Calculated properties

Calculations on the CoNiSi4 (100) surface (space group Pmmn) (d_slab = 7.6 Å) with DFT-LDA yield a theoretical band gap Eg of 0.0 eV.
With RPBE, we obtain for Bi_Co in CoNi2S4 (space group Fddd) (1 out of 4) (remark: doubtful: it includes the strain energy of another functional's geometry) a substitution energy of 2.0 eV.
Calculations on HfTiGe2 (space group Amm2) with DFT-LDA yield a volume of 16 Å^3/atom.
With DFT (PBE), we obtain for TiVO4 (space group P21/m) (remark: doubtful: it includes the strain energy of another functional's geometry) a formation energy from the elements of -2.7 eV atom⁻¹.
With DFT (PBE), we obtain for neutral Vac_C in rock-salt tantalum monocarbide (Ta-rich case, periodic cell with 32 atoms) an E_f of -0.7 eV.
With WC, we obtain for the PtPd3Ni2Si3 (010) surface (space group Amm2) (d_slab = 21.1 Å) (remark: doubtful: it includes the strain energy of another functional's geometry) a surface energy of 2.3 J m⁻².
Calculations on tetragonal WO3 (space group P4/ncc) with HSE06@PBE yield a theoretical largest energy gap near the Fermi level of 2.635 eV and a theoretical energy of the lowest unoccupied state relative to the highest occupied state of 2.635 eV. As measured, WO3 (monoclinic, P21/c) has a band gap of 2.8 eV.
With DFT (r2SCAN), we obtain for NaLiCl2 (space group P4/mmm) a theoretical band gap Eg of 6.5 eV.
With PBEsol+D3(BJ), we obtain for a (0001) film of Li3Bi (about 8 Å thick, with K for the outermost Li) a WF of 1.8 eV.
With DFT (r2SCAN), we obtain for an atomically thin sheet of HfZrSe4 a CBM depth below vacuum of 5.1 eV.
Calculations on SnSi3Ge4 (space group P-43m) with DFT (PBEsol) yield a volume of 23 Å^3/atom.
Calculations on In_Si (site 4 of 4) in TaSi4C5 (space group P3m1) (1 out of 28) with DFT (PBE) yield a unit-cell parameter a of 3.171 Å, a cell length c of 13.14 Å, an average bond length at the dopant site (4 nearest neighbors) of 2.183 Å and a per-atom volume change ΔV/V0 of 1.259 %.
With SevenNet-0 (machine-learned potential), we obtain for a neutral N interstitial in GeSi2N4 (space group Imma) (28-atom cell, from the pure elements) an E_f of 4.4 eV.
Calculations on B1 indium(III) nitride with DFT (PBEsol) (remark: doubtful) yield a volume of 13 Å^3/atom. Experiment gives InN (P63mc) a volume of 15.39 Å³/atom (diffraction).
With DFT (PBEsol), we obtain for the cubic strontium fluoride (111) surface (d_slab = 13.2 Å) a CBM depth below vacuum of 1.3 eV.
With RPBE, we obtain for a (11-20) thin film of tantalum mononitride (thickness: approx. 9 Å) a DOS near EF (about ±0.2 eV) of 0.498 states/eV per atom.
Calculations on SrCaTi2O6 (space group Fm-3m) with MACE-MPA-0+D3(BJ) (machine-learned potential) yield a G_VRH of 109.9 GPa and a VRH Young's modulus of 275.0 GPa.
With DFT (PBE), we obtain for the PtCoO2 delafossite (11-20) surface (d_slab = 7.1 Å) a WF of 4.6 eV.
With DFT (PBEsol), we obtain for neutral Vac_Si (6-fold site) in GeSi5N8 (space group R-3m) (supercell size: 28 atoms) (remark: doubtful: the moment doesn't fit the electron count, so bands are partly filled on this k-mesh) a net spin magnetic moment per cell of 0.610 μ_B and a maximum local spin moment of 0.078 μ_B.
Calculations on neutral Vac_Ti in TiPtSe2Te2 (space group Pm) (supercell size: 24 atoms, reference: pure elements) with MACE-MPA-0 (machine-learned potential) (remark: doubtful: it includes the strain energy of another functional's geometry) yield an E_f of 3.0 eV.
Calculations on neutral Pt_S (next to 1 Pt and 2 Sn) in SnPtS2Se2 (space group Pm) (supercell size: 24 atoms) with HSE06@PBE (remark: doubtful: the cell, or its vacuum, may be too small for this result) yield a theoretical largest energy gap near the Fermi level of 1.333 eV and a theoretical energy of the lowest unoccupied state relative to the highest occupied state of 1.333 eV.
With HSE06@PBE, we obtain for the calcium fluoride (111) surface (space group Fm-3m) (d_slab = 9.2 Å) a theoretical band gap Eg of 8.9 eV. When bulk CaF2 (Fm-3m) is measured, the band gap is 12.1 eV.
With DFT (PBEsol), we obtain for a sheet of TaSn2S5Te (remark: doubtful) a WF of 5.4 eV.
With RPBE, we obtain for Ta3TiC4 (space group P4/mmm) a DOS near EF (about ±0.4 eV) of 0.299 states/eV per atom.
Calculations on the wurtzite cadmium sulphide (11-20) surface (d_slab = 12.6 Å) with DFT (r2SCAN) yield an ionization energy of 6.3 eV. Experimentally, CdS (P63mc) has an ionisation energy of 7.26 eV (photoemission).
With r²SCAN+SOC, we obtain for neutral Ar_i in lautite (CuAsS) (space group Pnma) (supercell size: 24 atoms) a DOS near EF (about ±0.4 eV) of 0.114 states/eV per atom.
Calculations on the Ge3SSeTe (11-20) surface (space group P3m1) (d_slab = 4.0 Å) with DFT (PBE) (remark: doubtful: it includes the strain energy of another functional's geometry) yield a surface energy of 0.1 J m⁻².
Calculations on the (010) surface of CaZrS3 (space group Pnma) (7.4 Å film) with DFT-LDA (remark: doubtful: it includes the strain energy of another functional's geometry) yield a surface energy of 0.9 J m⁻².
Calculations on the (100) surface of GeC3 (space group Imm2) (5.7 Å film) with DFT (PBEsol) yield a surface energy of 0.7 J m⁻².
Calculations on KLaFeTaO6 (space group P4mm) with AM05 (remark: not the ground state) yield a DOS near EF (about ±0.4 eV) of 0.296 states/eV per atom, an electron spin polarization in an energy window around EF of -45.62 % and a maximum local spin moment of 2.933 μ_B.
With PBE+D3(BJ), we obtain for an atomically thin sheet of In3Ga5Se8 (space group Cm) (thickness 1 layer) a cleaving energy of 0.3 J m⁻².
With LAK, we obtain for an atomically thin sheet of Bi3Sb3Se8S a directional harmonic mean hole mass ⟨1/mh*⟩⁻¹ of 1.120 m_e.